Computed values

Calculations on the tin tantalum selenide SnTaSe2 (#187) with r2SCAN meta-GGA yield a volume of 24 Å³ per atom.

Calculations on LaPbO2Br (#63) with r2SCAN+rVV10 yield a volume of 21 Å³ per atom.

With r2SCAN meta-GGA, we obtain for Th2Au intermetallic (#140) a volume of 28 Å³ per atom. Experiment gives it a volume of 27.79 Å³/atom (diffraction).

Calculations on ZrVP (Pnma) with r2SCAN meta-GGA yield a volume of 15 Å³ per atom. When it is measured, the volume is 15.39 Å³/atom (diffraction).

With r2SCAN meta-GGA, we obtain for the strontium platinum silicide SrPt2Si2 (#129) a volume of 18 Å³ per atom.

Calculations on the calcium iridium hydride Ca2IrH5 (#107) with r2SCAN meta-GGA yield a volume of 12 Å³ per atom.

With r2SCAN+rVV10, we obtain for vacancy-ordered double perovskite TiRb2I6 a volume of 40 Å³ per atom.

Calculations on the cesium tin bromide Cs3Sn2Br9 (#156) with r2SCAN+rVV10 yield a volume of 36 Å³ per atom.